DFT (r2SCAN) predicts that Li3FrS2 [P-3m1] has a mean atomic volume of 33.5 Å³ per atom.

SevenNet-0 (machine-learned potential) gives Cu2CeLa3O8 [Amm2] a mean atomic volume of 14.2 Å³ per atom.

DFT-PBEsol predicts that WCo2Zn [P4/mmm] (-0.8% biaxial strain in the (001) plane) has a mean atomic volume of 12.0 Å³ per atom.

DFT (r2SCAN) gives MnScCsI6 [P312] a mean atomic volume of 47.4 Å³ per atom.

GAM predicts that Ca3SiO [Imma] (-3% biaxial strain in the (010) plane) has a mean atomic volume of 20.1 Å³ per atom. As measured, unstrained Ca3SiO (Pnma) has a volume of 20.98 Å³/atom (diffraction).

rev-vdW-DF2 predicts that TaW3S5Te3 [P3m1] (-0.75% biaxial strain in the (0001) plane) has a mean atomic volume of 20.6 Å³ per atom.

HISS predicts that FeWV6 [Amm2] (-0.5% biaxial strain in the (001) plane) has a mean atomic volume of 12.9 Å³ per atom.

PET-MAD-S 1.6 (machine-learned potential) predicts that Al8Pt2Rh3Ir3 [Fmm2] (Fmm2 order with 57% unlike pairs) (remark: doubtful: it relaxed to a cell whose proportions differ from the given one's by over 8%) has a mean atomic volume of 13.6 Å³ per atom.

DFT (r2SCAN) predicts that Pu4As3P [Pm-3m] (+1.5% biaxial strain in the (001) plane) has a mean atomic volume of 26.0 Å³ per atom.

DFT-PBEsol predicts that Ag8Ta [I4/mmm] has a mean atomic volume of 16.9 Å³ per atom.

MACE-MPA-0 (machine-learned potential) predicts that BaLaZnNbO6 [P1] has a mean atomic volume of 13.8 Å³ per atom.

rVV10 predicts that C10H4Br2N4S4 [P21/c] has a mean atomic volume of 14.9 Å³ per atom. When it is measured, the volume is 15.41 Å³/atom (296 K, diffraction).

DFT (r2SCAN) gives cadmium diarsenide (CdAs2) [I4122] a mean atomic volume of 25.4 Å³ per atom.

PET-OMat-S (machine-learned potential) predicts that Al3Y2BN6 [R3] has a mean atomic volume of 12.9 Å³ per atom.

TPSSh gives CaSb [P63/mmc] a mean atomic volume of 32.7 Å³ per atom.

DFT (r2SCAN) gives PdNb2 [Fmmm] a mean atomic volume of 16.8 Å³ per atom.

DFT (r2SCAN) gives Pb6SSe4Te [P3m1] (-1.2% biaxial strain in the (0001) plane) a mean atomic volume of 29.5 Å³ per atom.

hybrid DFT (HSE06) gives Zn5HgS5Se [P3m1] (-0.8% uniaxial strain along [0001]) a mean atomic volume of 21.4 Å³ per atom.

DFT-PBEsol predicts that CuCaP [Amm2] (remark: doubtful: it relaxed to a cell whose proportions differ from the given one's by over 8%) has a mean atomic volume of 18.1 Å³ per atom.

DFT (r2SCAN) gives Ruddlesden–Popper SRO327 [I4/mmm] (-1.6% biaxial strain in the (001) plane) a mean atomic volume of 12.9 Å³ per atom. Experimentally, unstrained Sr3Ru2O7 (I4/mmm) has a volume of 12.96 Å³/atom (diffraction).

DFT-PBEsol gives Hf2N2Se [P63/mmc] (+1.6% biaxial strain in the (0001) plane) a mean atomic volume of 15.0 Å³ per atom.

DFT-PBEsol predicts that SnPbTe2 [P-1] (C2/m order) has a mean atomic volume of 32.0 Å³ per atom.

SOGGA gives Ba4SrPbN2Bi2 [Cmmm] a mean atomic volume of 30.4 Å³ per atom.

DFT-PBEsol gives CaIn2CdCl6 [R3] a mean atomic volume of 27.9 Å³ per atom.